First-principles data

formula, space group, system, experiment, functional, remark, result
MgZn5Se6, "Pmm2, orthorhombic", -, -, PBEsol, -, static dielectric constant 9.7
SnBeS2, "P-6m2, hexagonal", -, -, rVV10, doubtful, hole mass (harmonic mean over directions) 1.237 m_e
As2Sb2SeS3Te2, -, ultrathin sheet, -, r2SCAN, doubtful, ionization energy 6.08 eV
SnSSe, "R3m, rhombohedral", -, -, PBE+D3(BJ), -, formation energy -0.20 eV per atom
zinc-blende BP, F-43m, -, "Poisson's ratio = 0.19, Knoop hardness = 3200 kgf/mm² (sphalerite), Debye temperature = 975 K (adamantine, single crystal)", PBE, -, Poisson's ratio (Hill average) 0.126; Vickers hardness (empirical estimate) 24.41 GPa; longitudinal speed of sound in a polycrystal 11.33 km/s; transverse speed of sound in a polycrystal 7.410 km/s; elastic Debye temperature 1062 K
B3N2P, "P3m1, trigonal", -, -, PBEsol, -, density of states within about 0.4 eV of the Fermi level 0.068 states/eV per atom
SnTe, "R-3m, rhombohedral", -, "SnTe (cubic, Fm-3m): formation enthalpy = -61.1 kJ/mol", r2SCAN, doubtful: it includes the strain energy of another functional's geometry, formation energy -0.24 eV per atom
NiPd, "R-3m, rhombohedral", at 3 GPa, -, PBEsol, -, magnetic moment 0.53 μB per atom
L12 Cu3Ag, Pm-3m, +2% biaxial strain in the (001) plane, -, r2SCAN, doubtful, density of states within about 0.2 eV of the Fermi level 0.261 states/eV per atom
MgCdZn2O4, Imm2, -, -, LDA, "doubtful: the cells may differ in a second way, such as a distortion that only some of them made, so their differences needn't come from the stated change", calculated band gap 0.42 eV
Cd2WMoO8, "P2, monoclinic", -, -, PBEsol, -, shortest distance from Mo to its first shell of neighbours 1.771 Å; longest distance from Mo to its first shell of neighbours 1.906 Å
Mg6ZnO7, "R-3m, rhombohedral", +2% axial strain along [11-20] at fixed cross-section, -, r2SCAN, -, mean distance to the nearest neighbour 2.104 Å; shortest distance from Zn to its first shell of neighbours 2.126 Å; longest distance from Zn to its first shell of neighbours 2.152 Å
ordered Hf0.75Ti0.25N, "Pmm2, orthorhombic", -2.25% uniaxial deformation along [001], -, SCAN, -, density of states within about 0.2 eV of the Fermi level 0.283 states/eV per atom
CuPbO2, -, ultrathin sheet, -, PBEsol, -, formation energy -0.76 eV per atom
MnFePt6, P4/mmm, -, -, PBEsol, -, magnetic moment 1.11 μB per atom
ordered Ta0.5Nb0.5C, "Cm, monoclinic", with the lattice vectors of TaNbN2, -, PBE, -, mean distance to the nearest neighbour 2.230 Å; mean distance from the C site to its 6 nearest neighbours 2.237 Å
Li2CdSn, "Fm-3m, cubic", -, -, PBE, without LO-TO splitting, highest zone-center phonon 339 cm⁻¹
B1 InN, -, -, InN (P63mc): volume = 15.39 Å³/atom (diffraction), PBEsol, -, volume 12.5 Å³ per atom
WSSe, "P3m1, trigonal", -, -, SCAN, doubtful: it includes the strain energy of another functional's geometry, energy relative to the P-6m2 order -3.076 meV/atom
ZrSiCSn, "Pmm2, orthorhombic", with the lattice vectors of GeSiCSn, -, LAK, -, density of states within about 0.2 eV of the Fermi level 0.555 states/eV per atom; mean Fermi velocity 3.694 10⁵ m/s
PtPdSe2S2, "P-1, triclinic", -3% uniaxial deformation along [001], -, PBE0@PBE, -, calculated smallest direct gap 1.989 eV
Ba2ScNbO6, "P4/mmm, tetragonal", +1% axial strain along [110] at fixed cross-section, -, SevenNet-0 (machine-learned potential), -, "energy relative to the unstrained cell 1.164 meV/atom; uniaxial stress, positive in tension 2.545 GPa"
MgZnO2, P3m1, -1.6% uniaxial strain along [11-20], "MgZnO2 (alloy, P63mc): band gap = 4.5 eV (film)", HSE06@PBE, -, calculated smallest direct gap 3.433 eV
Al8P3As5, Cm, Cm order with 46% unlike pairs, -, PBE, -, volume 22.5 Å³ per atom